Relaxed structures from a DFT study of Bi on Pb's site in PbZrO3 (Pbam)

They can include metastable forms and reference structures, such as a clean host or a free molecule. Learned potentials proposed many of the starting structures, and made any amorphous part.

A periodic cell (BiO96Pb31Zr32, charge +3), relaxed in r2SCAN with forces of up to 0.11 eV/Å left:
160
Lattice="0 11.8259 -8.2202 0 -11.8259 -8.2202 -11.8314 0 -8.2202" pbc="T T T"
O -8.865 0.021 -22.444
O -11.767 0.045 -22.08
O -10.261 3.97 -20.581
O -10.464 -1.893 -20.536
Bi -10.863 1.444 -20.457
O -11.771 0.053 -18.971
O -5.92 0.005 -18.914
O -8.907 0.006 -18.682
O -11.801 -5.892 -18.633
O -11.773 5.973 -18.648
Zr -10.428 -7.425 -18.486
Zr -10.28 -1.51 -18.487
Zr -7.465 1.467 -18.526
Zr -10.397 4.435 -18.522
O -11.596 2.734 -18.375
O -9.1 -3.149 -18.267
O -5.751 2.833 -18.269
O -6.153 -2.794 -18.247
O -8.708 3.073 -18.25
O -11.749 -8.993 -18.027
O -4.779 -1.051 -16.471
O -7.121 1.146 -16.455
Pb -10.577 1.496 -16.451
Pb -4.713 1.531 -16.463
Pb -7.671 4.361 -16.454
O -10.089 4.73 -16.45
O -7.715 7.032 -16.45
Pb -10.427 -10.259 -16.426
Pb -7.665 -7.428 -16.448
O -10.061 -7.019 -16.442
O -7.707 -4.781 -16.43
Pb -10.085 -4.454 -16.412
Pb -7.107 -1.538 -16.431
O -10.663 -1.127 -16.44
O -1.308 0.581 -16.384
Pb -10.097 7.416 -16.403
O -10.688 10.704 -16.397
O -2.772 -2.619 -15.143
O -11.671 -9.057 -14.768
O -8.715 -8.776 -14.715
O -5.937 -2.933 -14.688
O -2.728 3.068 -14.654
O -9.023 -3.075 -14.604
O -11.593 2.751 -14.57
O -5.705 2.782 -14.588
O -8.674 3.108 -14.606
O -9.031 8.744 -14.635
Zr -7.43 -10.355 -14.379
Zr -10.418 -7.404 -14.392
Zr -4.496 -7.353 -14.391
Zr -7.318 -4.441 -14.382
Zr -10.306 -1.5 -14.377
Zr -4.395 -1.412 -14.395
Zr -1.541 1.442 -14.395
Zr -7.46 1.455 -14.394
Zr -10.42 4.429 -14.385
Zr -4.497 4.45 -14.394
Zr -7.339 7.383 -14.384
Zr -10.224 10.362 -14.305
O -6.02 -6.015 -14.216
O -8.967 0.062 -14.201
O -5.948 5.874 -14.232
O -3.109 -5.683 -14.117
O -3.029 0.098 -14.077
O -8.907 -5.935 -14.019
O -5.934 -0.032 -14.05
O -8.899 5.901 -14.01
O -2.959 5.912 -14.025
Pb -10.588 1.415 -12.459
O -7.247 -9.97 -12.351
Pb -7.673 -7.357 -12.377
O -1.651 -4.045 -12.371
O -4.516 -1.892 -12.381
Pb -4.743 1.49 -12.409
Pb -7.723 4.464 -12.405
Pb -1.785 4.5 -12.386
Pb -4.744 -10.38 -12.341
O -4.245 -7.697 -12.337
Pb -1.825 -7.513 -12.293
Pb -10.043 -4.459 -12.331
O -7.551 -4.099 -12.336
O -10.553 -1.87 -12.299
O -7.278 1.81 -12.334
O -1.214 1.871 -12.344
O -10.237 4.064 -12.314
O -4.275 4.081 -12.339
Pb -10.026 7.341 -12.265
Pb -4.15 7.428 -12.311
O -7.543 7.705 -12.324
O -4.608 9.964 -12.338
Pb -7.068 10.35 -12.306
Pb -4.214 -4.514 -12.155
Pb -7.077 -1.495 -12.242
Pb -1.236 -1.517 -12.232
O -8.855 -5.973 -10.697
O -11.777 0.044 -10.699
O -5.876 -0.003 -10.69
O -2.946 -5.914 -10.614
O -8.846 5.843 -10.627
O -2.912 5.883 -10.633
O -5.891 -5.886 -10.455
O -2.862 -0.087 -10.482
O -8.802 -0.1 -10.419
O -5.837 5.981 -10.397
Zr -4.492 -7.404 -10.256
Zr -7.37 -4.464 -10.273
Zr -1.422 -4.463 -10.298
Zr -4.376 -1.471 -10.299
Zr -10.297 -1.435 -10.27
Zr -7.432 1.469 -10.291
Zr -4.499 4.436 -10.3
Zr -1.457 7.34 -10.275
Zr -7.337 7.361 -10.267
Zr -4.385 10.361 -10.278
Zr -1.577 1.475 -10.224
O -9.174 -3.157 -10.057
O -3.203 -3.146 -10.085
O -6.168 -2.789 -10.116
O -0.268 -2.735 -10.097
O -2.805 3.047 -10.059
O -3.232 8.665 -10.072
O -2.759 -8.772 -10.029
O -5.783 2.852 -10.018
O -8.796 2.968 -9.943
O -0.422 9.172 -9.809
Pb -1.704 -7.415 -8.245
O -4.154 -7.065 -8.222
O -1.752 -4.71 -8.232
Pb -4.156 -4.388 -8.203
Pb -1.23 -1.574 -8.185
Pb -7.125 -1.521 -8.217
O -4.725 -1.176 -8.245
O -7.069 1.086 -8.228
O -1.181 1.162 -8.227
Pb -4.727 1.538 -8.217
Pb -1.747 4.42 -8.238
O -4.114 4.739 -8.23
O -1.766 6.971 -8.228
Pb -4.179 7.421 -8.25
Pb -1.091 10.221 -8.04
O -0.151 9.032 -6.467
O -3.123 -3.083 -6.384
O -6.077 -2.851 -6.424
O -0.171 -2.833 -6.41
O -5.703 2.817 -6.429
O -2.696 3.19 -6.336
Zr -1.424 -4.45 -6.152
Zr -4.384 -1.468 -6.172
Zr -1.54 1.477 -6.162
Zr -1.437 7.326 -6.162
O -0.042 -5.97 -6.018
O -2.977 0.029 -6.014
O -0.043 5.9 -6.043
O -5.909 -0.009 -5.789
O -0.039 -0.015 -5.763
O -1.574 -4.074 -4.09
Pb -1.207 -1.437 -4.12
O -1.383 1.848 -4.078
O -2.938 -0.045 -2.263
Zr -1.497 1.407 -2.069

A periodic cell (BiO48Pb15Zr16, charge -5), relaxed in r2SCAN with forces of up to 0.16 eV/Å left:
80
Lattice="-5.9157 0 8.2202 5.9157 0 8.2202 0 11.8259 0" pbc="T T T"
O -0.173 3.092 1.624
O 0.146 6.134 1.873
O -0.213 8.993 1.915
Zr 1.417 4.322 2.101
O -0.083 11.768 2.198
O -1.593 1.519 4.106
Bi 1.903 2.011 4.104
Pb -1.727 4.63 4.099
O 0.786 4.883 4.101
Pb 1.443 7.134 4.089
O -1.498 7.315 4.103
O 1.294 10.211 4.104
Pb -1.108 10.653 4.102
O 2.993 5.782 5.732
O -2.861 5.753 5.892
O -0.088 11.76 6.026
Zr 4.228 1.475 6.076
Zr 1.417 4.328 6.101
Zr 4.397 7.415 6.145
O -3.207 8.693 6.059
Zr 1.524 10.345 6.144
Zr -1.511 1.507 6.16
Zr -1.469 7.424 6.207
Zr -4.438 10.363 6.18
O 3.204 11.517 6.24
O -2.92 11.731 6.179
O 0.15 6.135 6.335
O 2.621 8.608 6.257
O -0.212 8.991 6.298
O -3.033 2.912 6.45
O -0.163 3.081 6.592
O 3.033 3.018 6.824
Pb -4.777 1.508 7.941
Pb -1.743 4.377 8.117
Pb 1.493 7.27 8.064
Pb -1.306 10.519 8.141
O -1.293 1.11 8.247
O 4.633 1.098 8.181
O -4.241 4.848 8.22
O 1.672 4.852 8.21
O -1.879 7.218 8.235
O 4.04 7.23 8.189
O -4.725 10.516 8.207
O 1.207 10.499 8.217
Pb 4.174 4.368 8.294
Pb -4.421 7.263 8.349
Pb 4.6 10.501 8.264
Pb 1.161 1.548 8.445
O -2.842 3.062 9.644
O -0.017 2.979 9.941
O 2.89 2.914 9.971
Zr 4.447 7.425 10.214
O -3.29 8.616 10.167
O -0.331 9.11 10.166
Zr 1.483 10.372 10.239
O -2.72 11.519 10.187
Zr -1.683 1.474 10.343
Zr 4.416 1.507 10.27
Zr 1.353 4.486 10.264
O 0.063 6.084 10.285
Zr -1.522 7.412 10.276
Zr -4.396 10.347 10.276
O 2.993 11.74 10.26
O 0.146 0.184 10.439
O 2.71 8.695 10.38
O 3.049 5.762 10.542
O -2.939 5.801 10.709
Pb 1.263 1.445 12.306
O -0.952 1.769 12.321
O 1.469 4.124 12.324
Pb -1.791 4.39 12.314
Pb 1.782 7.545 12.314
O -1.523 7.785 12.323
O 1.183 10.123 12.325
Pb -1.226 10.173 12.289
O 0.17 0.217 14.221
Zr 1.35 4.485 14.378
O 0.075 6.095 14.366
O -0.331 9.117 14.495
O -0.049 3.005 14.707

A periodic cell (BiO96Pb31Zr32, charge -5), relaxed in r2SCAN:
160
Lattice="0 11.8259 -8.2202 0 -11.8259 -8.2202 -11.8314 0 -8.2202" pbc="T T T"
Bi -9.846 2.065 -20.552
O -10.987 4.903 -20.55
O -10.488 -1.74 -20.55
O -5.748 0.142 -18.712
O -11.801 -5.86 -18.643
Zr -7.505 1.486 -18.582
Zr -10.367 4.359 -18.561
Zr -10.417 -7.351 -18.496
Zr -10.267 -1.43 -18.488
O -9.124 -3.152 -18.408
O -6.194 -2.719 -18.363
O -8.604 -0.259 -18.365
O -11.695 6.08 -18.311
O -11.709 -8.929 -18.194
O -5.884 2.971 -18.144
O -8.75 3.005 -17.798
Pb -10.603 -10.227 -16.46
Pb -7.63 -7.477 -16.524
O -10.052 -6.963 -16.477
Pb -7.223 -1.407 -16.532
O -1.227 1.084 -16.478
Pb -4.771 1.543 -16.516
Pb -10.199 7.33 -16.486
O -7.697 -4.667 -16.443
Pb -10.19 -4.494 -16.403
O -4.704 -1.269 -16.443
O -10.632 -1.225 -16.424
O -7.107 1.084 -16.424
Pb -10.597 1.602 -16.422
Pb -7.632 4.347 -16.36
O -10.053 4.863 -16.404
O -7.693 7.161 -16.438
O -8.745 -8.819 -15.082
O -11.705 2.894 -14.684
O -5.809 2.901 -14.684
O -2.866 3.022 -14.718
O -11.699 -5.749 -14.568
O -9.128 -3.177 -14.576
O -0.169 -2.833 -14.579
O -8.756 3.018 -14.629
O -3.213 -3.147 -14.526
O -6.151 -2.772 -14.478
O -9.125 8.672 -14.468
Zr -4.513 -7.357 -14.391
Zr -7.351 -4.422 -14.373
Zr -10.294 -1.517 -14.377
Zr -4.385 -1.443 -14.399
Zr -7.45 1.441 -14.377
Zr -1.492 1.498 -14.362
Zr -4.482 4.444 -14.38
Zr -10.416 4.475 -14.384
Zr -7.354 7.382 -14.415
Zr -10.268 10.397 -14.394
Zr -7.503 -10.34 -14.302
Zr -10.367 -7.469 -14.321
O -5.801 -5.773 -14.347
O -8.822 -0.073 -14.259
O -2.921 -0.027 -14.301
O -0.045 -0.054 -14.199
O -11.8 5.967 -14.238
O -5.805 6.035 -14.228
O -8.802 -6.042 -13.984
O -2.903 -5.979 -14
O -11.762 0.063 -14.001
O -5.841 0.068 -14.032
O -2.828 5.805 -14.036
O -8.785 5.854 -14.002
Pb -4.617 -10.426 -12.331
O -6.803 -10.024 -12.331
O -4.294 -7.772 -12.33
Pb -7.632 -7.416 -12.331
Pb -1.825 -7.319 -12.332
Pb -10.222 -4.687 -12.333
Pb -4.135 -4.334 -12.328
O -7.493 -4.102 -12.331
O -1.648 -4.082 -12.331
O -10.517 -1.774 -12.33
O -4.562 -1.79 -12.331
Pb -7.052 -1.605 -12.332
Pb -1.09 -1.291 -12.33
Pb -10.674 1.399 -12.33
Pb -4.715 1.449 -12.333
O -1.582 1.723 -12.33
O -7.224 1.823 -12.33
O -10.198 4.104 -12.33
O -4.379 4.088 -12.331
Pb -7.732 4.458 -12.327
Pb -1.679 4.498 -12.333
Pb -4.084 7.433 -12.348
Pb -10.022 7.531 -12.331
O -7.516 7.77 -12.33
O -4.639 10.035 -12.33
Pb -7.064 10.191 -12.345
O -8.798 -6.044 -10.675
O -2.902 -5.979 -10.662
O -11.76 0.066 -10.654
O -8.787 5.856 -10.657
O -5.838 0.071 -10.626
O -2.82 5.795 -10.616
O -0.048 -0.057 -10.457
O -8.82 -0.076 -10.4
O -2.918 -0.031 -10.356
O -5.811 6.03 -10.431
Zr -1.542 -10.364 -10.274
Zr -4.513 -7.356 -10.271
O -5.795 -5.766 -10.313
Zr -7.352 -4.421 -10.288
Zr -1.428 -4.412 -10.296
Zr -10.297 -1.518 -10.285
Zr -4.385 -1.443 -10.264
Zr -7.451 1.439 -10.284
Zr -1.492 1.501 -10.299
Zr -4.481 4.448 -10.284
Zr -4.375 10.361 -10.264
O -6.151 -2.77 -10.184
Zr -7.35 7.385 -10.249
Zr -1.407 7.389 -10.235
O -3.222 8.639 -10.177
O -9.126 -3.176 -10.084
O -3.215 -3.15 -10.141
O -0.169 -2.834 -10.085
O -0.25 9.078 -10.086
O -2.879 -8.824 -9.997
O -5.809 2.902 -9.972
O -8.755 3.019 -10.035
O -2.873 3.014 -9.938
O -0.033 3.027 -9.753
O -1.849 -4.669 -8.251
Pb -4.224 -4.427 -8.265
Pb -1.192 -1.403 -8.33
Pb -1.711 4.364 -8.264
Pb -1.708 -7.471 -8.185
O -4.167 -6.969 -8.221
O -4.704 -1.276 -8.218
O -10.629 -1.22 -8.235
O -7.105 1.08 -8.237
O -1.226 1.083 -8.182
Pb -4.767 1.554 -8.163
O -4.167 4.854 -8.22
O -1.847 7.151 -8.189
Pb -4.22 7.403 -8.182
Pb -7.225 -1.407 -8.134
Pb -1.192 10.415 -8.12
O -0.032 -8.799 -6.689
O -5.878 2.965 -6.519
O -2.876 3.004 -6.44
O -3.229 -3.19 -6.251
O -6.2 -2.716 -6.287
O -0.258 -2.741 -6.34
O -8.599 -0.265 -6.29
Zr -1.405 -4.439 -6.21
Zr -4.374 -1.459 -6.181
Zr -1.54 1.466 -6.169
Zr -1.429 7.415 -6.145
O -2.837 -0.12 -6.007
O -5.751 0.133 -5.938
O -1.486 -4.229 -4.11
Pb -1.131 -1.509 -4.127
O -1.291 1.84 -4.11
O -2.842 -0.116 -2.211

A periodic cell (BiO48Pb15Zr16, charge -5), relaxed in r2SCAN with forces of up to 0.21 eV/Å left:
80
Lattice="-5.9157 0 8.2202 5.9157 0 8.2202 0 11.8259 0" pbc="T T T"
O -0.302 3.301 1.531
O 0.028 8.794 1.652
Zr 1.427 4.325 2.047
Zr -1.398 7.36 2.035
Zr -1.373 1.494 2.06
Zr 1.478 10.43 2.11
O 0.067 5.96 2.249
O -0.59 11.294 2.18
Bi 1.482 1.461 3.24
O -1.826 1.679 4.058
O 1.729 4.566 4.117
Pb 1.657 7.095 4.071
O -1.64 7.767 4.078
O 1.252 9.969 4.097
Pb -1.268 10.375 4.227
Pb -1.809 4.408 4.263
O -2.959 5.924 5.731
O -0.072 5.879 5.918
O -0.13 11.74 5.937
Zr -1.476 1.473 6.098
Zr 4.394 1.458 6.121
Zr 1.432 4.351 6.142
O 2.801 6.103 6.091
Zr 1.527 10.413 6.12
O -2.93 11.77 6.124
O 3.001 11.805 6.129
Zr -1.4 7.416 6.173
O -0.022 2.961 6.261
O -2.811 3.15 6.277
O -3.142 8.733 6.338
O -0.061 8.883 6.326
O 2.85 8.855 6.42
O 2.985 2.981 6.493
Pb 1.816 7.369 7.949
Pb -1.651 4.416 8.117
O 4.789 1.134 8.186
O -1.481 1.265 8.241
Pb -4.584 1.399 8.221
Pb 4.285 4.33 8.168
O -4.147 4.692 8.217
O 1.479 4.778 8.19
O -1.654 7.068 8.195
O 4.216 7.15 8.216
Pb -1.343 10.489 8.208
O 1.136 10.62 8.199
O -4.677 10.775 8.237
Pb -4.265 7.489 8.373
Pb 4.613 10.345 8.379
Pb 1.512 1.539 8.463
O 2.98 2.983 9.792
O -3.114 8.766 9.961
O 2.949 8.902 10.021
O 2.75 0.205 10.114
O 0.212 2.774 10.097
O -2.433 3.462 10.098
Zr 1.445 4.469 10.229
Zr -1.466 7.416 10.244
O -0.186 9.054 10.201
Zr 1.553 10.352 10.214
O -2.465 11.308 10.224
Zr -1.612 1.463 10.299
O -0.116 5.818 10.465
O -3.026 6.04 10.494
O 2.953 5.901 10.572
O 0.025 0.055 10.654
Pb -1.648 4.462 12.057
Pb -1.213 10.359 12.082
Pb 1.261 1.476 12.194
O -1.231 1.906 12.333
O 1.587 4.094 12.309
O -1.637 7.657 12.318
O 1.491 10.099 12.298
Pb 1.827 7.44 12.463
O 0.03 0.056 13.981
O 0.078 6.031 14.211
Zr 1.377 4.437 14.396
Zr -1.407 7.448 14.352
Zr 1.473 10.403 14.363
O -0.078 3.081 14.641
O -0.079 8.966 14.601

A periodic cell (BiO48Pb15Zr16, charge +3), relaxed in HSE06 with forces of up to 0.11 eV/Å left:
80
Lattice="-5.9157 0 8.2202 5.9157 0 8.2202 0 11.8259 0" pbc="T T T"
O 0.08 2.922 1.702
O -0.2 9.061 1.96
Zr 1.43 4.37 2.09
Zr -1.331 7.308 2.122
O 0.248 6.061 2.198
O 0.038 0.151 2.561
Pb 1.893 7.223 3.999
Pb -1.256 10.323 4.009
Bi 1.412 0.866 4.149
O -1.463 2.364 4.103
O 1.707 4.091 4.122
O -1.64 7.769 4.113
O 1.462 10.37 4.128
Pb -1.986 4.43 4.482
O -0.037 0.113 5.643
O -0.356 5.527 5.646
O -3.024 5.91 5.769
O 2.832 5.993 5.856
O -2.979 0.059 5.964
O 2.807 0.098 5.995
Zr -1.447 7.395 6.128
Zr 4.372 1.421 6.21
Zr -1.501 1.481 6.226
Zr 1.408 4.363 6.154
Zr 1.544 10.234 6.227
Zr -4.344 10.354 6.191
O -0.106 8.928 6.339
O 3.147 3.099 6.395
O -2.673 3.222 6.361
O -3.08 8.722 6.361
O 2.903 8.838 6.431
O 0.209 2.793 6.545
O -1.278 1.148 8.225
Pb 4.136 4.358 8.236
O -4.112 4.747 8.239
O 1.746 4.83 8.241
O -1.677 7.083 8.204
Pb 4.743 10.232 8.167
O 1.199 10.617 8.233
O 4.707 1.108 8.265
Pb -4.751 1.51 8.275
Pb 1.24 1.545 8.291
Pb -1.725 4.333 8.299
O 4.122 7.074 8.31
Pb -4.09 7.334 8.259
Pb 1.784 7.393 8.27
Pb -1.16 10.206 8.314
O -4.706 10.662 8.252
O 2.973 2.922 9.834
O 0.111 2.892 10.069
O -2.794 3.049 10.067
O -3.091 8.732 10.08
O -0.196 9.033 10.113
O 2.704 8.599 10.166
Zr -4.351 10.258 10.244
Zr -1.52 1.439 10.303
Zr 4.38 1.542 10.298
Zr 1.458 4.358 10.315
Zr -1.313 7.302 10.297
Zr 1.582 10.365 10.297
O 0.257 6.029 10.417
O -3.03 0.041 10.518
O 3.073 11.747 10.545
O 0.032 -0.001 10.594
O -2.855 5.893 10.63
O 3.348 5.548 10.9
Pb 1.781 7.487 12.295
Pb -1.113 10.243 12.312
Pb 1.148 1.397 12.444
O -1.385 1.775 12.368
O 1.674 4.017 12.391
Pb -1.843 4.308 12.391
O -1.53 7.683 12.352
O 1.342 10.007 12.356
O -0.033 11.768 14.097
O -0.075 5.843 14.35
Zr -1.427 7.356 14.408
Zr 1.325 4.431 14.465
O 0.181 2.766 14.63
O -0.121 8.939 14.657

A periodic cell (BiO48Pb15Zr16, charge +1), relaxed in HSE06 with forces of up to 0.16 eV/Å left:
80
Lattice="-5.9157 0 8.2202 5.9157 0 8.2202 0 11.8259 0" pbc="T T T"
O -0.207 9.031 1.847
O 0.243 2.759 1.933
Zr 1.421 4.459 2.063
Zr -1.413 7.371 2.051
O -0.014 5.897 2.188
O 0.038 0.059 2.534
Bi 0.892 1.496 4.084
O -1.255 1.859 4.106
O 1.636 4.044 4.108
Pb -1.84 4.503 4.099
Pb 1.835 7.392 4.114
O -1.638 7.703 4.107
O 1.341 9.983 4.107
Pb -1.129 10.288 4.114
O 0.046 0.065 5.679
O -2.963 5.918 5.812
O 2.949 5.907 5.793
O 2.953 0.015 6.03
O -0.003 5.909 6.026
O -2.938 11.813 6.03
Zr 1.558 10.364 6.147
Zr -1.577 1.465 6.2
Zr 4.37 1.463 6.155
Zr 1.417 4.456 6.151
Zr -1.412 7.37 6.164
Zr -4.373 10.363 6.161
O 0.226 2.777 6.307
O -2.772 3.077 6.377
O 3.164 3.098 6.386
O -3.15 8.736 6.39
O 2.776 8.748 6.392
O -0.214 9.036 6.36
O -1.175 1.178 8.2
O 4.744 1.188 8.236
Pb -4.736 1.543 8.218
Pb 1.174 1.547 8.209
Pb -1.801 4.383 8.235
Pb 4.114 4.391 8.191
O -4.152 4.707 8.224
O 1.769 4.712 8.211
O -1.774 7.088 8.219
O 4.141 7.085 8.216
Pb -4.12 7.465 8.204
Pb 1.796 7.468 8.232
Pb -1.172 10.236 8.244
Pb 4.743 10.235 8.191
O -4.744 10.675 8.23
O 1.169 10.67 8.203
O 0.195 2.814 10.05
O -2.747 3.101 10.046
O 2.772 8.742 10.041
O -3.134 8.754 10.039
O -0.174 8.984 10.039
O 3.152 3.088 10.063
Zr 4.331 1.465 10.231
Zr -1.545 1.462 10.279
Zr 1.4 4.45 10.278
Zr -1.413 7.368 10.285
Zr -4.358 10.36 10.287
Zr 1.541 10.361 10.274
O -2.976 0.026 10.41
O -0.018 5.898 10.393
O 2.971 11.818 10.402
O -2.974 5.912 10.643
O 2.946 5.924 10.624
O -0.008 11.815 10.633
Pb 1.105 1.483 12.329
O -1.316 1.806 12.327
O 1.627 4.12 12.326
Pb -1.826 4.431 12.328
Pb 1.832 7.391 12.333
O -1.637 7.721 12.328
O 1.331 10.022 12.327
Pb -1.114 10.364 12.328
O -0.002 11.819 14.022
O -0.012 5.902 14.261
Zr 1.403 4.448 14.375
Zr -1.411 7.368 14.371
O 0.193 2.814 14.599
O -0.177 8.988 14.617

A periodic cell (BiO48Pb15Zr16, net moment 1 μB), relaxed in HSE06 with forces of up to 0.13 eV/Å left:
80
Lattice="-5.9157 0 8.2202 5.9157 0 8.2202 0 11.8259 0" pbc="T T T"
O 0.09 2.908 1.805
Zr -1.417 7.394 2.045
O -0.268 9.094 1.952
Zr 1.39 4.462 2.052
O 0.048 5.988 2.204
O 0.144 0.16 2.531
Bi 1.1 1.438 4.103
O -1.785 1.717 4.107
O 1.674 4.1 4.108
Pb -1.86 4.483 4.102
Pb 1.819 7.438 4.11
O -1.667 7.739 4.107
O 1.363 9.99 4.107
Pb -1.147 10.231 4.107
O 0.146 0.162 5.685
O -2.9 5.86 5.796
O 3.018 5.86 5.818
O 0.053 5.993 6.012
Zr -1.577 1.485 6.135
Zr 4.368 1.437 6.152
Zr 1.39 4.463 6.161
Zr -1.417 7.394 6.169
Zr 1.55 10.35 6.153
Zr -4.375 10.372 6.186
O -2.843 11.706 6.18
O 3.086 11.684 6.162
O -3.213 8.675 6.348
O 2.71 8.684 6.348
O -0.269 9.095 6.26
O 0.083 2.916 6.42
O 3.073 3.011 6.423
O -2.859 3.025 6.492
O -1.163 1.11 8.208
O 4.752 1.113 8.227
Pb -4.764 1.57 8.184
Pb 1.15 1.573 8.246
Pb -1.807 4.303 8.245
Pb 4.106 4.306 8.183
O -4.165 4.793 8.226
O 1.752 4.794 8.208
O -1.773 7.153 8.216
O 4.143 7.154 8.219
Pb -4.15 7.452 8.212
Pb 1.765 7.452 8.22
Pb 4.656 10.355 8.176
O -4.784 10.58 8.243
O 1.132 10.58 8.19
Pb -1.261 10.36 8.257
O 3.062 3.031 9.945
O 0.113 2.897 9.997
O -2.838 3.015 10.013
O -3.204 8.686 10.086
O 2.705 8.678 10.085
O -0.246 9.059 10.167
Zr 1.541 10.372 10.248
Zr -1.548 1.436 10.282
Zr 4.337 1.485 10.297
Zr 1.4 4.46 10.269
Zr -1.417 7.373 10.268
Zr -4.365 10.349 10.28
O -2.829 11.684 10.27
O 3.069 11.709 10.255
O 0.049 5.975 10.4
O 0.111 0.09 10.552
O -2.903 5.864 10.619
O 3.011 5.865 10.64
Pb 1.152 1.453 12.326
O -1.315 1.751 12.327
O 1.637 4.095 12.327
Pb -1.866 4.452 12.323
Pb 1.831 7.455 12.329
O -1.657 7.739 12.328
O 1.373 10.096 12.328
Pb -1.101 10.221 12.325
O 0.115 0.093 14.106
O 0.054 5.979 14.256
Zr 1.401 4.459 14.384
Zr -1.417 7.373 14.386
O -0.247 9.061 14.489
O 0.11 2.9 14.659

A periodic cell (BiO48Pb15Zr16, charge -1), relaxed in HSE06:
80
Lattice="-5.9157 0 8.2202 5.9157 0 8.2202 0 11.8259 0" pbc="T T T"
O 0.121 2.91 1.763
Zr 1.415 4.474 2.032
Zr -1.408 7.401 2.03
O -0.241 9.064 2.007
Zr -1.533 1.477 2.198
O 0.032 5.961 2.192
O 0.135 0.12 2.453
O -2.292 1.427 4.106
Bi 0.954 1.574 4.106
O 1.632 4.055 4.107
Pb -1.871 4.53 4.102
Pb 1.825 7.451 4.108
O -1.673 7.738 4.107
O 1.412 9.997 4.107
Pb -1.146 10.18 4.109
O 0.136 0.121 5.766
O -2.907 5.875 5.761
O 3.008 5.86 5.784
Zr -1.53 1.479 6.012
O 0.038 5.967 6.025
Zr 4.354 1.44 6.141
Zr 1.554 10.371 6.144
Zr 1.415 4.475 6.181
Zr -1.409 7.399 6.184
O -0.243 9.065 6.204
Zr -4.368 10.397 6.198
O 3.132 11.651 6.248
O -2.773 11.646 6.313
O -2.816 3.046 6.434
O -3.199 8.676 6.357
O 2.714 8.675 6.357
O 0.118 2.915 6.458
O 3.093 3.033 6.453
O -1.173 1.152 8.179
Pb -4.787 1.554 8.173
Pb -1.776 4.255 8.198
Pb 4.14 4.257 8.235
O -4.151 4.791 8.209
O 1.766 4.792 8.226
O -1.769 7.145 8.22
O 4.147 7.145 8.215
Pb -4.143 7.504 8.216
Pb 1.773 7.504 8.218
Pb -1.325 10.522 8.201
O 1.151 10.514 8.181
Pb 4.593 10.517 8.226
O 4.744 1.152 8.255
Pb 1.129 1.554 8.257
O -4.765 10.517 8.252
O 0.111 2.908 10.006
O -2.818 3.036 9.985
O 3.104 3.051 10.004
O -3.199 8.677 10.077
O 2.72 8.678 10.077
O 3.138 11.649 10.12
Zr 1.548 10.396 10.234
O -2.785 11.651 10.185
Zr -1.56 1.439 10.294
Zr 1.399 4.468 10.269
Zr -1.411 7.388 10.263
O -0.206 9.029 10.26
Zr -4.362 10.37 10.289
O 0.038 5.965 10.426
O 0.13 0.109 10.466
O -2.912 5.863 10.651
O 3.005 5.878 10.676
Pb 1.194 1.506 12.327
O -1.402 1.711 12.328
O 1.635 4.091 12.327
Pb -1.872 4.458 12.323
Pb 1.834 7.468 12.329
O -1.693 7.749 12.328
Pb -1.063 10.184 12.324
O 1.429 10.187 12.327
O 0.133 0.113 14.192
O 0.042 5.969 14.229
Zr 1.4 4.469 14.384
Zr -1.41 7.388 14.391
O -0.208 9.033 14.398
O 0.108 2.911 14.65

A periodic cell (BiO48Pb15Zr16, charge -2, net moment 1 μB), relaxed in HSE06 with forces of up to 0.10 eV/Å left:
80
Lattice="-5.9157 0 8.2202 5.9157 0 8.2202 0 11.8259 0" pbc="T T T"
O -0.01 2.98 1.733
O -0.03 11.747 1.86
Zr 1.395 4.439 2.012
Zr -1.415 7.347 2.029
Zr -1.428 1.479 2.148
O 0.017 5.915 2.249
O -0.171 8.945 2.159
O -1.966 1.572 4.101
Bi 1.458 1.581 4.098
O 1.58 3.905 4.102
Pb -1.866 4.495 4.103
Pb 1.802 7.375 4.105
O -1.71 7.663 4.103
Pb -1.117 10.049 4.101
O 1.341 10.434 4.102
O 2.943 5.859 5.705
O -2.921 5.823 5.784
O 0.02 5.918 5.954
O -0.17 8.945 6.045
Zr 4.267 1.435 6.069
Zr -1.425 1.479 6.051
Zr 1.395 4.439 6.191
Zr -1.414 7.347 6.175
O 2.716 8.644 6.24
O -3.169 8.657 6.231
Zr -4.394 10.398 6.165
Zr 1.525 10.364 6.175
O 3.126 11.597 6.309
O -2.844 11.71 6.346
O -2.873 2.976 6.422
O 3.118 3.09 6.385
O -0.03 11.748 6.352
O -0.014 2.986 6.472
Pb -4.818 1.537 7.991
Pb -1.403 10.705 8.101
O 4.589 1.347 8.162
Pb -1.776 4.127 8.157
O -4.228 4.684 8.209
O 1.69 4.683 8.215
O -1.742 7.218 8.211
O 4.174 7.22 8.212
Pb -4.163 7.703 8.193
Pb 1.75 7.708 8.23
O -4.556 10.097 8.201
O 1.371 10.097 8.223
O -1.329 1.356 8.263
Pb 4.132 4.136 8.268
Pb 4.516 10.699 8.327
Pb 1.094 1.538 8.435
O 3.043 2.976 9.999
O -2.797 3.094 10.041
O 0.124 2.866 10.107
O -2.791 11.595 10.104
O 3.07 11.71 10.079
O 0.105 0.059 10.199
Zr -1.439 7.368 10.249
O -3.198 8.644 10.18
O 2.75 8.657 10.195
Zr -4.391 10.361 10.249
Zr 1.391 4.478 10.251
Zr 1.522 10.399 10.26
Zr -1.654 1.435 10.36
O -0.166 8.941 10.373
O -0.044 5.888 10.455
O 2.993 5.824 10.64
O -2.975 5.861 10.72
O -1.066 1.591 12.324
Pb 1.277 1.645 12.326
O 1.629 4.029 12.322
Pb -1.828 4.514 12.318
Pb 1.824 7.515 12.321
O -1.705 7.699 12.322
Pb -1.123 10.027 12.322
O 1.41 10.241 12.322
O -0.042 5.89 14.191
O -0.17 8.946 14.268
O 0.109 0.062 14.444
Zr 1.392 4.479 14.395
Zr -1.439 7.368 14.394
O 0.126 2.865 14.54
